Simulation summary

| Formula | Space group | Method | Result | lab value |
|---|---|---|---|---|
| K1 Sb2 Se4 | P1̄ | r2SCAN+rVV10 | mean net atomic charge of K from Bader analysis 0.83 e; mean net atomic charge of Sb from Bader analysis 0.95 e; mean net atomic charge of Se from Bader analysis -0.68 e | - |
| Ca3 Rh4 Zr1 | P4/mmm | r2SCAN | mean net atomic charge of Ca from Bader analysis 1.26 e; mean net atomic charge of Zr from Bader analysis 1.65 e; mean net atomic charge of Rh from Bader analysis -1.36 e | - |
| Ag2 Mn1 S3 | Cc | r2SCAN | μ_0M_s 0.27 T; spin polarization at the Fermi level 100 % | - |
| C₁₁H₇ClN₄O | P1̄ | r2SCAN+rVV10 | cell volume per atom 10.5 A^3/atom | volume = 10.91 Å³/atom (120 K, diffraction) |
| B2 Lu2 Na2 O10 Te1 | P2₁/c | r2SCAN | formation energy per atom -2.63 eV atom⁻¹ | - |
| Cu1 La2 Pt2 | C2/m | r2SCAN | unscreened free-carrier plasma energy ħω_p 2.98 eV; smallest principal Drude plasma energy ħω_p 2.57 eV; lowest plasmon frequency 11.12 eV; plasmonic FOM (−Re ε/Im ε) at 633 nm 0.01; solar absorptance of an opaque sample 45 %; light transmittance τv of a 10 nm layer 31 % | - |
| Co1 Li3 Mn1 O5 | C2/m | r2SCAN+U | m*_DOS (electrons) 22 mₑ; effective conduction band density of states (300 K) 2.5e+21 cm^-3; gap to the next-higher conduction band in the same spin channel 0.09 eV; effective mass of a hole (m*h) 11 mₑ; mh* (DOS) 9.2 mₑ; valence-band effective DOS at 300 K 7e+20 cm^-3 | - |
| RbAs2S4 | P-1 | r2SCAN+rVV10 | energy above the convex hull 4 meV/atom; cohesive energy of the solid 3.26 eV atom⁻¹; volumetric mass density 3.47 g/cc | - |
| Ba4Co6F19 | C2 | r2SCAN+U | fully spin-polarised energy range at the top of the valence band 2.23 eV; conduction band edge splitting ΔEc between spin channels 0.02 eV | - |
| C₆H₆CuIN₂O | P2₁/c | r2SCAN+rVV10 | b-axis hole mass mh,b 0.46 mₑ | - |
| Cu1 Fe1 Sn4 Sr2 | Amm2 | r2SCAN | Vzz(Fe) 3.77 ×10²¹ V/m²; Fe-site field-gradient asymmetry parameter 0.66; Vzz(Cu) -1.33 ×10²¹ V/m²; Cu-site field-gradient asymmetry parameter 0.95; abs(CQ) for Cu 7.05 MHz; maximum copper nuclear quadrupole resonance (NQR) frequency 4.02 MHz | - |
| Cu1 K1 P2 S5 | P2₁/c | r2SCAN | cell volume per atom 23.3 A^3/atom | - |
| Rb4 Sb2 Zn1 | R3̄m | r2SCAN+rVV10 | energy separation ΔE to the next valence band 0.00 eV | - |
| defect chalcopyrite HgAl₂Se₄ | I4̄ | r2SCAN | ⟨V_Bader⟩(Hg) 26.1 Å³; ⟨V_Bader⟩(Al) 6.4 Å³; ⟨V_Bader⟩(Se) 36.0 Å³ | - |
| calcioaravaipaite (Ca₂PbAlF₉) | - | r2SCAN+rVV10 | compression modulus 70 GPa | - |
| Ca1 I3 Rb1 | Cmcm | r2SCAN+rVV10 | hole effective mass along the a axis 1.1 mₑ; hole effective mass along the c axis 2.2 mₑ; b-axis hole mass mh,b 3.1 mₑ | - |
| Sr2PdAu3 | Pmm2 | r2SCAN | mean net atomic charge of Sr from Bader analysis 1.46 e; mean net atomic charge of Pd from Bader analysis -0.66 e; mean net atomic charge of Au from Bader analysis -0.75 e | - |
| Co1 Dy2 Ge2 | C2/m | r2SCAN | plasma frequency ωp 1.56 eV; root mean square (RMS) electron velocity on the Fermi surface 2.03 ×10⁵ m/s; ρ0λ product 46.1 ×10⁻¹⁶ Ω m²; smallest principal plasma frequency 1.14 eV; plasma frequency along the direction where it is highest 1.96 eV; ρ × λ (best axis) 30.4 ×10⁻¹⁶ Ω m² | - |
| F11 Pd2 Sr1 | I4/mcm | r2SCAN | mean net atomic charge of Sr from Bader analysis 1.79 e; mean net atomic charge of Pd from Bader analysis 2.03 e; mean net atomic charge of F from Bader analysis -0.53 e | - |
| Cl6 Cr1 V2 | P1̄ | HSE06 | calculated VBM–CBM gap 3.17 eV | - |
| Ba2LaAg5O6 | C2/m | r2SCAN | energy separation ΔE to the next valence band 0.13 eV | - |
| Sn2 Sr5 Te2 | Cmce | r2SCAN+rVV10 | hole effective mass along the c axis 0.63 mₑ; b-axis hole mass mh,b 0.69 mₑ; hole effective mass along the a axis 28 mₑ | - |
| La6 Sb2 Se3 Te1 | C2/m | r2SCAN+rVV10 | band center ε_5p − EF of occupied Sb states -2.40 eV; 5s orbital population per Te atom (occupied states) 1.6; band center ε_5s − EF of occupied Te states -12.12 eV; 5p orbital population per Te atom (occupied states) 4.4; band center ε_5p − EF of occupied Te states -3.84 eV; 4p orbital population per Se atom (occupied states) 4.5 | - |
| Ag2 P1 S3 | P2₁2₁2₁ | r2SCAN | Pugh's ductility index (B/G) 2.46; longitudinal sound velocity 3.42 km s⁻¹; transverse elastic wave velocity vt 1.76 km s⁻¹; Debye velocity 1.97 km s⁻¹; Debye temp. 214 K; theoretical minimum κL 0.51 W/mK | - |